1. the gas-phase dissociation SnF(NH2)3⁺ → Sn(NH2)3⁺ + F: ωB97M-V//ωB97X-D3(BJ) (remark: not checked against measurements; a structure keeps a stray imaginary mode) fragmentation energy at 0 K 2.60 eV
2. combined attack of HF and H$_{3}$O⁺ on a WO$_{2}$(OH)-OWO$_{2}$OH cluster representing WO$_{3}$ with W–O bond rupture in aqueous medium, extra explicit H2O: 3, etchant: 1 mol/L, preassociated, pathway: metal binds incoming ligand first: PBE0-D3(BJ)/SMD//B3LYP-D4 (remark: this method missed its lab check; includes the metal's uptake of water; the metal may hold too few waters; forms with a further bridge, which can be much lower, were left out) Gibbs free energy of association of the separated reactants into the reactant complex at 25 °C 4.6 kJ/mol, relative Gibbs energy of TS1 (W-F bond forming and H transfer, 25 °C, separated reactants taken as zero) 23.9 kJ/mol, Gibbs free energy at 25 °C of intermediate Int1 (after the metal binds a new ligand other than water, before bond cleavage) referenced to the infinitely separated reactants -27.2 kJ/mol, Gibbs free energy of the second transition state (H transfer) relative to the separated reactants at 25 °C -12.4 kJ/mol, ΔG of the second intermediate vs. separated reactants (bond intact, new ligand other than H2O on the metal, 25 °C) -10.7 kJ/mol, Gibbs energy ΔG of the W–O bond-breaking transition state TS3 at 25 °C referenced to infinitely separated reactants 19.7 kJ/mol
3. migration of the O atom deeper into Ru at its (0001) surface, O areal density 1.7 nm⁻², initial state: most stable surface site, final state: most stable subsurface site no deeper than 2.15 Å: RPBE on rescaled rev-vdW-DF2 geometries ZPE-uncorrected overall barrier 4.10 eV
4. TiBr$_{4}$ on hydroxylated monoclinic ZrO$_{2}$(-111) with 4.5 bridging OH per nm², not dissociated, surface concentration 0.75E14 cm-2: rev-vdW-DF2//r2SCAN+rVV10 (remark: not checked against measurements; a bond of the surface opens) adsorbate binding energy E$_{b}$ (more negative = stronger binding) -2.26 eV
5. gas-phase protolysis MoH2Cp2 + HCl → MoH2CpCl + CpH: ωB97X-D3(BJ) Mo–Cl internuclear separation for the new bond in the first-listed product 2.25 Å, Mayer bond order of the new Mo-Cl bond in the first product 0.99, partial atomic charge (Hirshfeld) on Mo in product 1 0.41 e, new H–C bond length in the second product 1.11 Å, H–C Mayer bond order in the second product (new bond) 0.92
6. Ti(N(CH$_{3}$)$_{2}$)(NH) adsorbed on the N/Ti-terminated TiN(100) surface: optB88-vdW//rev-vdW-DF2 (remark: the same calculation in rev-vdW-DF2 missed its lab check) formation energy relative to Ti(s), CH$_{4}$(g), NH$_{3}$(g) and H$_{2}$(g) 0.07 eV
7. the reaction IrCl(CO)3* + AlI2* → Ir(CO)3* + AlClI2* on Al/Ir-terminated IrAl(110): rev-vdW-DF2 (remark: this method missed its lab check; only an estimate, as no saddle converged; the top lies below the separated reactants or products) energy barrier measured from the isolated adsorbed reactants -0.14 eV
8. CH$_{3}$Cl adsorbate on the aluminum-terminated (001) face of θ-CuAl$_{2}$: r2SCAN+rVV10//rev-vdW-DF2 (remark: the same calculation in rev-vdW-DF2 missed its lab check) adsorption energy ΔE$_{ads}$ (exothermic negative) -0.34 eV, formation energy referenced to gas-phase CH$_{4}$, HCl and H$_{2}$ 0.61 eV
9. cubic ZrTi$_{2}$H$_{4}$ (zirconium titanium hydride) (Fd-3m), structure optimized with r2SCAN: r2SCAN+SOC (remark: its Fermi surface is small, so slight doping could change this greatly) ρ₀ × λ, isotropic constant electron mean free path 260 ×10⁻¹⁶ Ω m²
10. beta-Ga$_{2}$O$_{3}$ (C2/m), O vacancy, threefold (two tetrahedral Ga neighbors) O site, neutral: r2SCAN (remark: a lower structure may have been missed; this charge state may not be the stable one) gallium–vacancy separation for the 2 closest gallium atoms 1.60 Å, 3rd shortest vacancy–Ga distance 2.09 Å
11. CH$_{2}$NH$_{2}$–TiSi$_{2}$(131) adsorption system (Strukturbericht C54 substrate, Si/Ti termination, Miller indices in the a < b < c setting): rev-vdW-DF2 shortest C-Si distance (adsorbate C, surface Si) 1.96 Å, shortest N-Ti distance (adsorbate N, surface Ti) 2.22 Å, C–H bond length in the adsorbate 1.10 Å, C–N bond length in the adsorbate 1.50 Å, N–H bond length in the adsorbate 1.03 Å
12. densified amorphous SiO2, one CO molecule, at one cell's lowest site, centred 2.42 Å from the nearest atom of the undisturbed glass, closest contact C to O 2.60 Å: PBE0-D3(BJ) on r2SCAN+rVV10 geometries (remark: not checked against measurements; the glass is a bond-switching model) incorporation energy E$_{inc}$ (free-gas reference, negative means bound) 0.28 eV
13. reaction BH$_{3}$* + Cl* → BH$_{2}$* + HCl* on Rh(111) precovered with 4.0 Cl per nm², cell cross-section 1.01 nm^2: harmonic transition-state theory on optB88-vdW//rev-vdW-DF2 (remark: the same calculation in rev-vdW-DF2 missed its lab check on clean surfaces' barriers; an adsorbed state may be short-lived; only an estimate, as no saddle converged) log10 of the reverse rate coefficient in s⁻¹ per surface site at 300 °C, for unit coverages of the reacting species 12.1
14. the aqueous cleavage of the Sb-O bond of Sb(OH)2-OSb(OH)2 (a cluster model of the native oxide of a III-V compound of Sb) by F⁻, 3 further explicit waters, etchant at 1 mol/L, associative path: ωB97M-V/SMD//B3LYP-D4 (remark: this method missed its lab check) relative electronic energy of the pre-reactive complex (separated reactants set to zero) -56.2 kJ/mol, electronic energy change from the separated reactants to the first transition state (forming the Sb-F bond) -47.2 kJ/mol, relative electronic energy of the first intermediate (adduct, separated reactants = 0) -55.2 kJ/mol, electronic energy of TS2 (2 H transfers) relative to the separated reactants -2.4 kJ/mol, ΔE$_{el}$(separated reactants → adduct IM2) -18.3 kJ/mol, electronic energy ΔE of the third TS (transfer of H) measured from the isolated reactants -3.1 kJ/mol
15. Si2N2O (Cmc21), vacancy of O, net spin 1 μB at charge +1 and 0 μB at charge 0: r2SCAN (remark: one charge is never the lowest (negative U); such values missed their lab check) effective phonon frequency ħΩ for charge state +1 in the +1/0 configuration coordinate diagram 32 meV, lattice relaxation energy in charge state 0, starting from the relaxed structure of charge state +1 1.75 eV, Huang–Rhys factor S for relaxation in charge state 0 from the geometry of charge state +1 34, effective phonon frequency ħΩ for charge state 0 in the +1/0 configuration coordinate diagram 47 meV, emission FWHM at 0 K for electron capture in charge state +1 0.70 eV
16. wurtzite Al0.83Sc0.17N with Y on 16.7% of the cation sites, stress-free, one quasi-random Al32Sc8Y8N48 cell: PBEsol (remark: the same calculation in r2SCAN+rVV10 missed its lab check) ion-clamped dielectric constant perpendicular to c 5.55, electronic contribution-only relative permittivity ε$_{∞}$,33, 3 ∥ c 5.74
17. the gas-phase dissociation PtCl3⁻ → PtCl2⁻ + Cl: ωB97M-V//ωB97X-D3(BJ) (remark: not checked against measurements) fragmentation energy at 0 K 2.48 eV
18. non-crystalline Ga-Zn oxide of metal composition Ga:Zn = 1:2, O atom (bonded to 1 Ga and 2 Zn; 2.98 Å from the defect) at an O vacancy holding two H (charge +2; as one H on metal and a hydroxyl; the missing O was bonded to 2 Ga and 1 Zn; nearest metals Ga at 1.8 Å, Ga at 1.9 Å, Zn at 2.3 Å, Zn at 2.7 Å and Zn at 3.6 Å): r2SCAN (remark: such values missed their lab check; a learned potential made the glass) C_Q(¹⁷O) 4.37 MHz, asymmetry parameter of the nuclear quadrupole interaction 0.63
19. non-crystalline In-Ga oxide of metal composition In:Ga = 1:1, In atom (bonded to 5 O; 2.52 Å from the defect) at an O vacancy holding one H (charge +1; as H on metal; the missing O was bonded to 3 In; nearest metals In at 2.0 Å, In at 2.2 Å, In at 2.5 Å, Ga at 3.4 Å and In at 3.4 Å): r2SCAN (remark: not checked against measurements; a learned potential made the glass; without the cell's charged background, about 0.2 eV higher per unit of positive charge; with the core hole its sign may differ) initial-state ΔBE(In 1s) vs. the In mean in the defect-free film -0.16 eV, In 1s binding energy shift in the initial-state approximation, relative to the same atom without the defect 0.20 eV
20. pristine Cu(111), O atom (bonded to Ru, and to 3 Cu of the surface; one of 3 alike) of intact adsorbed RuO4, coverage 1.14 × 10¹⁴ cm⁻²: RPBE ΔSCF on r2SCAN+rVV10 geometries (remark: its lab check passed, but had no case like this) O 1s core-level binding energy (CLBE, Fermi-level reference, aligned to one measured peak) 529.79 eV
21. hexagonal Ti$_{3}$AlC$_{2}$ (titanium aluminum carbide) (P6$_{3}$/mmc): r2SCAN a-axis lattice constant 3.0691 Å, unit cell dimension c 18.6337 Å; vs measured: a = 3.075, c = 18.567 Å (312 MAX phase, hexagonal, 300 K, powder XRD)
22. monoclinic InGaZnO$_{4}$ (indium gallium zinc oxide) (P2/m), F in an interstitial position neighboring F on the O site ($\mathrm{F_{i}}$–$\mathrm{F_{O}}$), Ga and Zn ordered in rows, charge +2, spin 1, on the O site with 2 Ga and 2 Zn at a mean 1.99 Å, about C1 symmetry, nucleus: In with 6 O at 2.15 to 2.24 Å, 3.08 Å from the atom with the most spin: DD-PBE0 on HSE06 geometries (remark: the defect's images may have set the spin's place; the isotropic part lacks core polarization) isotropic hyperfine coupling constant a$_{iso}$ for ¹¹⁵In -7.84 MHz, axial hyperfine parameter b for indium-115 (with A∥ = a + 2b) -0.32 MHz
23. gaseous Ge(OH)(OiPr), name: hydroxo(isopropoxo)germanium: B2GP-PLYP-D3(BJ)//ωB97X-D3(BJ) (remark: not checked against measurements) vertical ionization energy 9.79 eV, adiabatic ionization energy 9.08 eV, adiabatic electron affinity (AEA) 0.13 eV, vertical detachment energy of the anion 0.30 eV
24. a free-standing (100) film of 6 cation layers cut from non-polar orthorhombic (Pbcn) Hf0.5Zr0.5O2, indexed on a 4.9 × 5.7 × 5.2 Å cell, Hf and Zr in alternate planes, with 1 H2O taken up on each face per 30 Å² cell: r2SCAN on r2SCAN+rVV10 geometries (remark: the same calculation in r2SCAN+rVV10 missed its lab check) surface energy (mean of both faces, relative to the crystal and free H2O at 0 K) 0.9 J m⁻², adsorption energy per H$_{2}$O relative to the bare film (negative if favorable) -2.056 eV
25. Si(100)-(2×1):H with one H per dimer atom, reaction Si-H* + Mo(PhEt)2 → Si-Mo(PhEt)(PhEt·H)* (Mo(PhEt)2 = bis(ethylbenzene)molybdenum), simulation cell cross-section 1.18 nm²: optB88-vdW//r2SCAN+rVV10 (remark: not checked against measurements; a structure isn't fully relaxed) ΔE$_{r}$ for forming the adsorbed products from the non-interacting reactants -0.12 eV
26. gaseous GaCl2(OSiMe3), name: dichloro(trimethylsiloxo)gallium: ωB97X-D3(BJ) net atomic charge of gallium in the Hirshfeld scheme 0.60 e, minimum Hirshfeld charge on a single Cl atom -0.19 e, most positive stockholder (Hirshfeld) charge of any Cl atom -0.18 e, Hirshfeld charge on the trimethylsiloxo ligand -0.23 e
27. gas-phase reaction CH3CHNCH3 → CH3CHN + CH3: a collision-limit estimate on r2SCAN-D4//PBE0-D3(BJ) with Lindemann falloff (remark: not checked against measurements) upper-limit log10 k (k in s⁻¹) at 300 °C with 100 Pa of N$_{2}$ as bath gas -7.1
28. amorphous MoO$_{3}$ with 4.1 OH/nm² (model of the native oxide on Mo), reaction O-H* + Ru(C6H6)(chd) → O-Ru(chd)(C6H6·H)* (Ru(C6H6)(chd) = (benzene)(1,3-cyclohexadiene)ruthenium), simulation cell cross-section 1.46 nm²: HSE06-D3(BJ)//r2SCAN+rVV10 (remark: not checked against measurements; one patch of a glass that a learned potential made) ΔE$_{r}$ for forming the adsorbed products from the non-interacting reactants -1.25 eV
29. Mo(110), with half a layer of O in threefold hollows (2×1), Si atom (bonded to 2 H, and to 3 Mo of the surface) of intact adsorbed Si2H6, coverage 0.89 per nm²: r2SCAN on r2SCAN+rVV10 geometries (remark: partly dissociated, with a bond stretched by over 18%) ground-state Bader charge of Si 1.53 e, atoms-in-molecules (AIM) charge on Si with the core vacancy present and its charge counted 0.62 e, core-hole-induced increase in the adsorbate's Bader electron count (overestimates CT) 1.23
30. free-standing (111) slab of polar orthorhombic (Pca21) HfO$_{2}$ with 5 cation layers, 1×2 slab, polar c axis, 3 added F⁻ at the positive face and as many F on O sites at the negative face per 90 Å² cell: r2SCAN+rVV10 (remark: not checked against measurements) ⟨M–F⟩ bond length of 2-coordinated F at the negative polar (P⁻) termination 2.16 Å, average Bader charge of F bonded to 2 cations at the negative polar face -0.78 e, ⟨M–O⟩ bond length of 2-coordinated O at the negative polar (P⁻) termination 1.99 Å, average Bader charge of O bonded to 2 cations at the negative polar face -1.27 e, ⟨M–O⟩ bond length of 3-coordinated O at the negative polar (P⁻) termination 2.14 Å, average Bader charge of O bonded to 3 cations at the negative polar face -1.33 e
31. C$_{96}$H$_{54}$ model of a-C:H at 36 at% H, one Cl2 molecule, lowest-energy site in one cell, centered 2.29 Å from the nearest atom of the pristine glass, shortest contact Cl–H 2.06 Å: r2SCAN on r2SCAN+rVV10 geometries (remark: not checked against measurements; the glass is a bond-switching model; for the intact gas, which may also react with the glass) incorporation energy E$_{inc}$ (free-gas reference, negative means bound) 1.18 eV
32. gas-phase protolysis Ir(MeCp)(cod) + HCOOH → Ir(HCOO)(cod) + MeCpH, MeCpH: 1-methylcyclopentadiene, cod: 1,5-cyclooctadiene: r2SCAN-D4//ωB97X-D3(BJ) (remark: the same calculation in ωB97M-V missed its lab check on activation energies; the saddle lies below the separated products; part of the path wasn't followed, so the barrier may be higher) enthalpy of activation at 298 K (singlet pathway, from separated reactants) 71.2 kJ/mol